Simulation summary

1. Cr₂Ge₃O₁₀ (Cm, No. 8): r2SCAN+rVV10 formation enthalpy -2.0 eV per atom
2. Mg₂SiO₄ (Cmc2₁, No. 36): r2SCAN cell volume per atom 9 Å^3/atom [experiment: Mg2SiO4 (Pnma): volume = 10.37 Å³/atom (298 K, diffraction)]
3. Ca4MgIr3O14 (R-3m): r2SCAN (remark: the magnetic order is undecided) total magnetic moment per atom 0.2 Bohr magnetons per atom
4. YZn₄Ge₂ (Pbam, No. 55): r2SCAN formation enthalpy -0.2 eV per atom
5. WCuSi (Ibam, No. 72): r2SCAN formation enthalpy -0.1 eV per atom
6. HfTe (I4₁md, No. 109): r2SCAN K0 110 GPa
7. NbV₃Cr₄Al₄ (P4mm, No. 99): r2SCAN shear modulus of elasticity 92 GPa, Young's modulus 221 GPa
8. ScNbO3 (P1): r2SCAN calculated density 5.34 g cm⁻³, energy relative to competing phases 0 meV per atom
9. Ti₂CrSn₄ (P4/mmm, No. 123): r2SCAN total magnetic moment per atom 0.7 Bohr magnetons per atom
10. YV₂O₅ (P2₁/c, No. 14): r2SCAN+U formation enthalpy -3.0 eV per atom
11. ZnNbF₆ (P-1, No. 2): r2SCAN calculated density 4.51 g cm⁻³, energy relative to competing phases 34 meV per atom, cohesive energy per atom 4.63 eV per atom
12. Na2FeN2 (Ibam): PBEsol K0 72 GPa
13. Bi2Cu2O5 (Ibam): r2SCAN+rVV10 calculated density 8.68 g cm⁻³, cohesive energy per atom 4.09 eV per atom
14. AgMo₂O₂(PO₄)(P₂O₇) (P2₁/c, No. 14): r2SCAN+U formation enthalpy -2.1 eV per atom
15. Sc₆Zr₂S₉ (P-31m, No. 162): r2SCAN+rVV10 formation enthalpy -2.1 eV per atom
16. VSe₂ (F-43m, No. 216): r2SCAN+rVV10 cell volume per atom 20 Å^3/atom